At the r2SCAN meta-GGA level, Pd5Ca (space group P6/mmm) shows a theoretical energy band gap of 0.00 eV.
According to DFT (PBE), TaVS5 (space group Amm2) has a theoretical energy band gap of 0.00 eV.
Measurements on unstrained TaP (I41md) find a band gap of 0 eV (metallic, no gap). According to DFT-LDA, TaP (space group I41md) (-4.5% strain along the [100] axis, no transverse cell relaxation) has a theoretical energy band gap of 0.00 eV.
At the HSE06@PBE level, ordered SnS1.5Se0.5 (space group Ima2) (+1% equibiaxial strain in (001), other strain components zero) shows a theoretical energy band gap of 1.50 eV.
According to WC, AlFeMnAs (space group P21) (uniaxial strain ε = -1% along [100]) has a theoretical energy band gap of 0.00 eV.
At the DFT (PBEsol) level, SnAgCu2 (space group Fm-3m) (under +4.5% shear between [110] and [001]) shows a theoretical energy band gap of 0.00 eV.
In experiments on NiSi (Pnma) at ambient pressure, the band gap is 0 eV (a metal, no gap). According to DFT (PBEsol), MnP-type NiSi (space group Pnma) (at 10 GPa) has a theoretical energy band gap of 0.00 eV.
Experiment gives unstrained MoN (P63mc) a band gap of 0 eV (a metal, no gap). At the DFT-LDA level, NiAs-type MoN (space group P63/mmc) (under +2.25% shear between [11-20] and [0001]) shows a theoretical energy band gap of 0.00 eV.
According to DFT (PBE), NiCo2RuSi8 (space group P2/m) (-3.6% equibiaxial strain in (100), other strain components zero) has a theoretical energy band gap of 0.00 eV.
As measured, unstrained WO3 (P21/c) has a band gap of 2.75 eV (crystalline). At the HSE06@PBE level, WO3 (space group Pm-3m) (-4.5% uniaxial strain along [001], other dimensions held) shows a theoretical energy band gap of 2.10 eV.
At the DFT-LDA level, AlBN2 (space group P-4m2) shows a theoretical energy band gap of 2.98 eV.
According to HSE06@PBE, Al2GaSb3 (space group Imm2) (uniaxial strain ε = +1.5% along [010]) has a theoretical energy band gap of 1.30 eV.
Experiment gives TaYO4 (phase not stated) an optical gap of 5.1 eV (undoped, absorption and luminescence spectra). At the GW (G₀W₀@PBE) level, TaYO4 (space group P-4m2) shows a theoretical energy band gap of 3.65 eV.
At the LAK level, VW3Si8 (space group C2/m) shows a theoretical energy band gap of 0.00 eV.
According to PBEsol+SOC, ordered Sn0.25Si0.75C (space group P-43m) has a theoretical energy band gap of 1.68 eV.
According to HSE06@PBE, Bi2O2Se (space group R3m) has a theoretical energy band gap of 1.73 eV.
Measurements on IrBa2O4 (I4/mmm) find a band gap of 0.11 eV (film, 295 K, optical absorption edge). According to WC, IrBa2O4 (space group I4/mmm) (uniaxial strain ε = +3% along [100]) has a theoretical energy band gap of 0.00 eV.
When AlLaO3 (R-3c) is measured, the band gap is 5.6 eV (perovskite). At the r2SCAN meta-GGA level, rhombohedral perovskite AlLaO3 shows a theoretical energy band gap of 4.57 eV.
At the DFT (PBEsol) level, Si2GeO6 (space group C222) shows a theoretical energy band gap of 4.41 eV.
At the DFT (PBE) level, ordered Cd0.5Zn0.5Se0.5Te0.5 (space group R3m) (-1.2% isotropic strain within the (10-10) plane) shows a theoretical energy band gap of 0.64 eV.
At the DFT-LDA level, Ge5C3 (space group P3m1) (under 4 GPa pressure) shows a theoretical energy band gap of 0.00 eV.
At the SCAN level, cubic BiRb3 (uniaxial strain ε = -0.75% along [111]) shows a theoretical energy band gap of 0.45 eV.
At the DFT (PBE) level, Hf4Mo4CN7 (space group Amm2) (under 5 GPa pressure) shows a theoretical energy band gap of 0.00 eV.
Experiment gives WMgSr2O6 (I4/m) an optical gap of 3.6 eV (onset of absorption, approximate). According to r2SCAN meta-GGA, cubic WMgSr2O6 has a theoretical energy band gap of 3.22 eV.
At the HSE06 hybrid DFT level, Ti2BiLiO6 (space group R3) (+2% isotropic strain within the (0001) plane) shows a theoretical energy band gap of 4.08 eV.
According to PBE+D3(BJ), WPCl (space group P-6m2) has a theoretical energy band gap of 0.00 eV.
At the DFT (PBE) level, Sc4AlGaN6 (space group C2/m) (+2.4% biaxial strain in the (001) plane) shows a theoretical energy band gap of 0.63 eV.
At the PBEsol0 level, Cd3SeTe2 (space group Imm2) (under 8 GPa pressure) shows a theoretical energy band gap of 2.38 eV.
According to HSE06 hybrid DFT, Ga3PAsSb (space group Imm2) has a theoretical energy band gap of 1.18 eV.
According to r2SCAN meta-GGA, GeSb (space group P4/mmm) has a theoretical energy band gap of 0.00 eV.
Experimentally, W0.5Mo0.5SSe (alloy, P63/mmc) has an optical gap of 1.74 eV (nanostructure, UV-Vis absorbance). According to r2SCAN meta-GGA, ordered W0.5Mo0.5SSe (space group P-6m2) (-3% isotropic strain within the (0001) plane) has a theoretical energy band gap of 1.02 eV.
At the DFT (PBEsol) level, ordered NaCl0.5Br0.5 (space group R-3m) (+1% isotropic strain within the (10-10) plane) shows a theoretical energy band gap of 3.96 eV.